How well do first-principles methods describe C4H10NO5P (P-1)?

### Volume
| source | value | notes |
|---|---|---|
| r2SCAN+rVV10 | 8.63 Å³/atom | calculated |
| expt. | 9.61 Å³/atom | 293 K, diffraction |